Calculated properties

At the AM05+U level, MgZnF₄ (Cmmm, No. 65) (biaxially strained by -2% in the (001) plane (tetragonal {001})) shows a theoretical largest energy gap near the Fermi level of 5.573 eV and a theoretical ε(lowest unoccupied) − ε(highest occupied) of 5.573 eV.
According to HSE06@PBE, a neutral aluminum antisite on the gallium site in AlGaF₆ (P4/mmm, No. 123) (32-atom simulation cell) has a theoretical largest energy gap near the Fermi level of 7.734 eV and a theoretical ε(lowest unoccupied) − ε(highest occupied) of 7.734 eV.
In experiments on unstrained TlScS2 (P63/mmc), the band gap is 1.51 eV (optical). According to GGA-PBE, TlScS₂ (P6₃/mmc, No. 194) (at a (0001) biaxial strain of +1%) has a theoretical largest energy gap near the Fermi level of 0.861 eV and a theoretical ε(lowest unoccupied) − ε(highest occupied) of 0.861 eV.
At the GGA-PBEsol level, a phosphorus substitutional on oxygen (site 1 of 3) in HfTi₃O₈ (C222, No. 21) (1-in-24 replacement) shows a theoretical largest energy gap near the Fermi level of 0.982 eV and a theoretical ε(lowest unoccupied) − ε(highest occupied) of 0.368 eV.
When YNbO4 (C2/c) is measured, the optical gap is 4.4 eV (luminescence excitation spectrum). According to HSEsol, yttrium orthoniobate (P2/c, No. 13) has a theoretical largest energy gap near the Fermi level of 4.898 eV and a theoretical ε(lowest unoccupied) − ε(highest occupied) of 4.898 eV.
According to optB88-vdW, a neutral tellurium interstitial in LaGaTe₃ (P3m1, No. 156) (35-atom simulation cell) has a theoretical largest energy gap near the Fermi level of 0.345 eV and a theoretical ε(lowest unoccupied) − ε(highest occupied) of 0.345 eV.
According to B3LYP, a gallium substitutional on magnesium in Mg₃ZnO₄ (Pm3̄m, No. 221) (1-in-12 replacement) (remark: doubtful: the moment doesn't fit the electron count, so bands are partly filled on this k-mesh) has a theoretical largest energy gap near the Fermi level of 3.187 eV, a theoretical ε(lowest unoccupied) − ε(highest occupied) of 0.000 eV, a net spin magnetisation per cell of 0.750 μB and a maximum local spin moment of 0.162 μB.
According to mBJ, a neutral strontium antisite on the calcium site in SrCaTi₂O₆ (I4̄2m, No. 121) (40-atom simulation cell) has a theoretical largest energy gap near the Fermi level of 3.166 eV and a theoretical ε(lowest unoccupied) − ε(highest occupied) of 3.166 eV.
According to HSEsol, Li7TaO6 (R3) has a theoretical largest energy gap near the Fermi level of 6.104 eV and a theoretical ε(lowest unoccupied) − ε(highest occupied) of 6.104 eV.
According to HSE06@PBE, the neutral selenium vacancy (next to 2 Bi and 1 Sb) in a sheet of BiSbSe₃ (20-atom simulation cell) has a theoretical largest energy gap near the Fermi level of 0.597 eV and a theoretical ε(lowest unoccupied) − ε(highest occupied) of 0.597 eV.
According to LDA, Cd substituting for In (site 2 of 3) in ScIn3O6 (R3) (16.7% Cd) has a theoretical largest energy gap near the Fermi level of 1.781 eV and a theoretical ε(lowest unoccupied) − ε(highest occupied) of 0.000 eV.
According to MS2, a neutral bromine antisite on the iodine site (next to 2 Cs and 4 Rb) in Cs₃Rb₂Br₂I₃ (I4/mmm, No. 139) (30-atom simulation cell) has a theoretical largest energy gap near the Fermi level of 4.423 eV and a theoretical ε(lowest unoccupied) − ε(highest occupied) of 4.423 eV.